## single F-for-O substitution in amorphous-phase InGaZnO4, local environment of the original O: three In–O bonds (2.06, 2.21, 2.24 Å), one Zn–O bond (2.16 Å)
HSE06 hybrid DFT results
remark: a learned potential made the glass; not checked against measurements; one site in one model
O vacancy filling energy relative to ½F2 (q = 0 empty, q = +1 filled, EF at the CBM, negative if exothermic): -4.05 eV
O vacancy filling energy relative to ½F2 (q = +2 empty, q = +1 filled, EF at the CBM, negative if exothermic): -5.08 eV

## gas-phase ion-pair formation e⁻ + tBuNH2 → tBu⁺ + NH2⁻ + e⁻, parent molecule: tert-butylamine
ωB97M-V//ωB97X-D3(BJ) results
remark: not checked against measurements
thermodynamic energy threshold E_thr at 0 K: 9.54 eV

## a-Al2O3 slab with 7.2 surface OH per nm², inhibitor layer of pivalic acid (bound by tBuCOOH + OH* → C5H9O2* + H2O), supercell area of 1.11 nm²
optB88-vdW//r²SCAN+rVV10 results
remark: r2SCAN+rVV10 missed its lab check on layers' densities and losses; one patch of a glass that a learned potential made; the slab has a lower form
θ_sat, until sites run out or further molecules gain over 1.0 eV less than the first: 3.6 molecules per nm²

## bare ruthenium(0001), reaction Ru(EtCp)2 → C14H17Ru* + H* (by C-H scission; Ru(EtCp)2 = bis(ethylcyclopentadienyl)ruthenium) at a full inhibitor layer of CF3COOH (bound by CF3COOH → C2O2F3* + ½ H2; 6.3 per nm²), less one molecule per cell,, 1.57 nm² supercell, gas pressure 10 Pa
transition-state theory on rev-vdW-DF2//r²SCAN+rVV10 results
remark: not checked against measurements; assumes that the H is carried off; the inhibitors move aside, over an unknown barrier; with estimated vibrations
log₁₀ of the net reaction rate per surface site (s⁻¹) at 150 °C, side reactions ignored: -15.6
log₁₀ of the net reaction rate per surface site (s⁻¹) at 250 °C, side reactions ignored: -12.9
log₁₀ of the net reaction rate per surface site (s⁻¹) at 350 °C, side reactions ignored: -11.1

## ionization of the monoanion [TeOF2(OH)3]⁻ to the dianion [TeO2F2(OH)2]²⁻ and H⁺ in aqueous media
r²SCAN-D4/SMD//B3LYP-D4 with 12 explicit outer waters results
remark: the same calculation in ωB97M-V/SMD missed its lab check; the method's mean absolute error on like measurements is 2.6 log units
pK_a at 25 °C: 3.2

## 1T-PtSe2 monolayer, free-standing, with one top-side Se point vacancy and one Na atom
r²SCAN+rVV10 results
remark: this method missed its lab check
binding energy at the global-minimum site with respect to the free atom, positive if bound: 2.59 eV
energy at the top of the pass-through barrier, relative to the atom far from the sheet: 0.34 eV
ΔE at the most stable site vs. bulk Na: -1.45 eV
transition-state energy for passing through the sheet, relative to bulk Na: 1.47 eV
lowest-energy-site energy with respect to an adatom on the pristine monolayer: -0.88 eV
relative energy of the pass-through transition state (zero: adatom on pristine sheet): 2.05 eV

## the gas-phase dissociation POI⁻ → PO⁻ + I
ωB97M-V//ωB97X-D3(BJ) results
remark: not checked against measurements
energy change on dissociation at 0 K: 2.93 eV

## gas-phase dissociative electron attachment e⁻ + THF → C4H7O (SMILES [CH]1CCCO1) + H⁻, parent molecule: tetrahydrofuran
PBE0-D3(BJ)//ωB97X-D3(BJ) results
remark: not checked against measurements
thermodynamic energy threshold E_thr at 0 K: 3.18 eV

## O2_i molecule in a-In-Ga-Zn-O at an In:Ga:Zn atomic ratio of 4:1:1, site next to a void, relaxing at q = 0 to triplet O2 with no O–metal bonds
HISS results
remark: a learned potential made the glass; not checked against measurements, and a related check on crystals missed; one site in one model
transition level (-2/0) below Ec: 0.97 eV
acceptor level (-1/0) below Ec: 0.89 eV
double acceptor level (-2/-1) below Ec: 1.05 eV

## rock salt AlN with Ca on 33.3% of the cation sites and Ta on 16.7% of the cation sites, stress-free, one quasi-random Al24Ca16Ta8N48 cell
DFT-LDA results
remark: not checked against measurements
a: 4.424 angstrom

## wurtzite AlN co-doped with Li (12.5% of cation sites) and P (12.5% of cation sites), zero stress, one Al36Li6P6N48 special quasirandom structure (SQS)
DFT (PBEsol) results
remark: not checked against measurements
a: 3.102 angstrom
lattice constant c: 4.949 angstrom

## amorphous In-Ga-Zn oxide (In:Ga:Zn = 2:2:1), O atom (bonded to 1 In and 2 Ga at 1.88 to 2.13 Å), defect-free, quenched sample 1
HSE06 on r²SCAN geometries results
remark: such values missed their lab check; a learned potential made the glass
¹⁷O C_Q: 5.34 MHz

## gas-phase reaction Co2(CO)8 → 2 Co(CO)4
PBE0-D3(BJ) results
remark: not checked against measurements; the dimer is a loose pair
dissociation enthalpy (T = 298 K): 83.8 kJ/mol
entropy of reaction at 298 K and 1 bar: 219 J/(mol K)

## the aqueous cleavage of the Sn-O bond of Sn(CH3)(OH)2-OSn(OH)2CH3 (a cluster model of a tin-oxo resist) by two HF, 3 further explicit waters, etchant at 1 mol/L, its parts already together, an alternative to the lowest path found, a path on which the metal first binds the new group
ωB97M-V/SMD//B3LYP-D4 results
remark: this method missed its lab check; rough, as a constrained structure stands in for a saddle; the metal has fewer neighbors than in many solids, so may react far more easily than its film; the metal may hold too few waters; ωB97M-V's barriers on metals are below measured ones; forms with a further bridge, which can be much lower, were left out
largest free energy barrier at 25 °C measured from the reactants or any preceding minimum: 50.3 kJ/mol

## indium zinc oxide (amorphous, 1 In per 1 Zn), In atom (with a share of the trapped electrons; neighbours O at 2.21, 2.27, 2.36 and 2.41 Å; nearest metal Zn at 2.82 Å; 1.48 Å from the defect) at an O vacancy (charge 0; the missing O was bonded to 1 In and 3 Zn; nearest metals In at 1.5 Å, Zn at 1.7 Å, Zn at 2.4 Å, Zn at 2.4 Å and In at 3.4 Å)
LAK ΔSCF on r²SCAN geometries results
remark: not checked against measurements; a learned potential made the glass
core-electron binding energy shift ΔCEBE of In 3d from the In mean in the defect-free film: -0.15 eV

## isolated neutral Fe–Te atom pair, lowest state identified, atoms colliding head-on, vs. initial relative kinetic energy
scalar-relativistic Hartree-Fock results
remark: not checked against measurements
internuclear separation at closest approach for E = 1 eV: 2.068 angstrom
internuclear separation at closest approach for E = 3 eV: 1.921 angstrom
internuclear separation at closest approach for E = 10 eV: 1.678 angstrom
internuclear separation at closest approach for E = 30 eV: 1.423 angstrom
internuclear separation at closest approach for E = 100 eV: 1.127 angstrom
internuclear separation at closest approach for E = 300 eV: 0.870 angstrom

## gaseous Si(CH3)(N(CH3)2)3
ωB97X-D3(BJ) results
dipole moment: 0.40 D

## gas-phase reaction Se(iPr)2 → Se(iPr) + iPr
a collision-limit estimate on CCSD(T)//PBE0-D3(BJ) results
remark: not checked against measurements
upper bound on log10(k∞/s⁻¹) at 200 °C: -9.1
upper bound on log10(k∞/s⁻¹) at 300 °C: -3.9
upper bound on log10(k∞/s⁻¹) at 400 °C: -0.3

## CoSi2 (Fm-3m), Ti migration by the vacancy mechanism, on Co's site, paired with a vacancy of Co
PBEsol on r²SCAN geometries results
remark: not checked against measurements
solute–vacancy binding energy (positive = attractive): 1.37 eV

## 0.463 at.% Ga-substituted Ge (Fd-3m, impurity density 2.0×10²⁰ cm⁻³), neutral dopants in a periodic supercell, undoped r2SCAN lattice parameters, without SOC, CBM taken at L
TASK on r²SCAN geometries results
remark: not checked against measurements
valence-band shift ΔEv relative to the undoped crystal, aligned at the host cores: 0.033 eV
spectral weight retained by the valence band edge: 99 %
percentage contribution of gallium to the valence band maximum (VBM): 0.8 %
ΔEC on doping (host-core aligned): 0.021 eV
spectral weight PKm(k) of the conduction band edge state: 99 %
Ga character at the bottom of the conduction band: 0.3 %

## amorphous multicomponent oxide with In, Ga and Zn cations in a mole ratio of 1:1:4, O atom (neighbours Ga at 1.85 Å (which has 4 O), Zn at 1.99 Å (4 O), Zn at 2.06 Å (4 O), Zn at 2.40 Å (4 O); 2.82 Å from the defect) at an O vacancy (charge 0; the missing O was bonded to 2 Ga and 1 Zn; nearest metals Ga at 1.4 Å, Ga at 1.6 Å, Zn at 1.7 Å, Ga at 3.1 Å and Ga at 3.5 Å)
r²SCAN with half a core hole results
remark: such values missed their lab check; a learned potential made the glass
ΔE_onset (O K-edge XAS, relative to the same atom without the defect): -0.27 eV
E_centroid(with defect) − E_centroid(without defect) for the same atom's O K-edge absorption: -0.19 eV

## otherwise hydrogen-covered GaN(0001) surface, reaction CH3* + H* → CH4(g) (recombinative desorption) at two neighbouring top atoms (B-CH3 and Ga-H), H coverage of 3/4 monolayer, surface supercell of 1.05 nm²
HSE06-D3(BJ)//r²SCAN+rVV10 results
remark: not checked against measurements
ΔE to the non-interacting products (reaction energy): 1.55 eV
surface reaction energy excluding product desorption: 1.22 eV
desorption energy of the gaseous product: 0.33 eV

## CoCp(CO)2 adsorbed on Co(0001)
detailed balance with unit sticking on rev-vdW-DF2 results
remark: this method missed its lab check on binding energies
log10 k_des(200 °C) in s⁻¹: -8.3
log10 k_des(300 °C) in s⁻¹: -3.6
log10 k_des(400 °C) in s⁻¹: -0.3

## the gas-phase ligand exchange Ir(C2H4)2Cp + AlCl3 → Ir(C2H4)2Cl + AlCpCl2
transition-state theory with Eckart tunneling on ωB97M-V//ωB97X-D3(BJ) results
remark: not checked against measurements; in ωB97M-V at 300 °C it's limited by the products' separation, so only an upper bound; a lower saddle may exist; the pair may be trapped as a complex
common logarithm of the limiting high-pressure reaction probability per collision at 100 °C: -22.7
common logarithm of the limiting high-pressure reaction probability per collision at 200 °C: -17.6
common logarithm of the limiting high-pressure reaction probability per collision at 300 °C: -14.2
common logarithm of the limiting high-pressure reaction probability per collision at 400 °C: -11.9

## gadolinium-doped tetragonal ZrO2 (space group P42/nmc) with Gd on 12.5% of its cation sites and compensating vacancies on 3.12% of its O sites, Zr28Gd4O62 SQS supercell, one configuration, matched to the polar phase's (111) plane at 0% biaxial strain, own lowest-energy orientation
r2SCAN meta-GGA results
remark: not checked against measurements; the tetragonal cell is distorted, and is tetragonal only on average; 4f levels left out
calculated band gap Eg (counting any defect levels): 4.34 eV

## gallium zinc oxide (amorphous, 1 Ga per 2 Zn), O atom (bonded to 1 Ga and 3 Zn; 3.83 Å from the defect) at interstitial H (charge +1; as a hydroxyl; nearest metals Ga at 2.4 Å, Zn at 2.4 Å, Zn at 2.4 Å, Zn at 2.7 Å and Zn at 2.9 Å)
r2SCAN meta-GGA results
remark: such values missed their lab check; a learned potential made the glass; includes a lasting rearrangement of the glass
¹⁷O C_Q: -2.89 MHz
asymmetry ηQ of the quadrupole coupling tensor: 0.55

## amorphous In-Ga-Zn oxide (In:Ga:Zn = 3:1:1), O atom (bonded to 3 In and 1 Zn; 2.77 Å from the defect) at an O vacancy holding one H (charge -1; as H on metal; the missing O was bonded to 3 In; nearest metals In at 1.8 Å, In at 2.0 Å, In at 2.5 Å, Zn at 2.6 Å and In at 3.6 Å)
HSE06 on r²SCAN geometries results
remark: such values missed their lab check; a learned potential made the glass; metals trap two of the electrons, and in HSE06 such forms are almost never as stable as charge +1
¹⁷O C_Q: 2.55 MHz

## Rh6Sn5B2 (P-62m)
r2SCAN meta-GGA results
lattice constant a: 6.604 angstrom
lattice parameter c: 5.582 angstrom
measured: a = 6.548, c = 5.573 Å

## a-HfO2 slab with 6.7 surface OH per nm², reaction O-H* + Hf(NMe2)4 → O-Hf(NMe2)3* + HNMe2 (Hf(NMe2)4 = tetrakis(dimethylamido)hafnium) at a full inhibitor layer of (diethylamino)trimethylsilane (bound by SiMe3(NEt2) + H* → SiC3H9* + C4H11N; 2.5 per nm²), less one molecule per cell,, supercell area of 1.19 nm²
r²SCAN+rVV10 results
remark: not checked against measurements; from a constrained structure, not a true saddle; one patch of a glass that a learned potential made; the top may be a constrained point on the way into the layer
transition-state energy referenced to the reactants at infinite separation: -0.87 eV
transition-state energy difference between the inhibited and uninhibited surfaces (inhibited − uninhibited, each at its best site): 1.18 eV

## MgO (Fm-3m), Co on Mg's site, in its lowest form at each charge
DD-r²SCAN results
remark: the supercell may bias an open shell's anisotropy; not checked against measurements
strain derivative of the defect formation energy, dE_f/dε, for biaxial tension in the (001) plane, q = -1, EF at the VBM: -57 meV/%
first derivative of the defect formation energy with respect to tensile strain, [110] uniaxial stress, q = -1, Fermi level pinned at the top of the valence band: -27 meV/%

## amorphous multicomponent oxide with In, Ga and Zn cations in a mole ratio of 3:1:2, In atom (bonded to 6 O at 2.10 to 2.30 Å), defect-free quenched configuration #7
r2SCAN meta-GGA results
remark: such values missed their lab check, which had only other elements; a learned potential made the glass
¹¹⁵In quadrupolar coupling constant C_Q: 158 MHz
asymmetry ηQ of the quadrupole coupling tensor: 0.70

## Al3Y (P63/mmc), Cl on Al's site
RPBE + defect scattering theory results
remark: not checked against measurements
isotropic average of the dilute-limit defect resistivity per at.%: 54.8 μΩ cm per at.%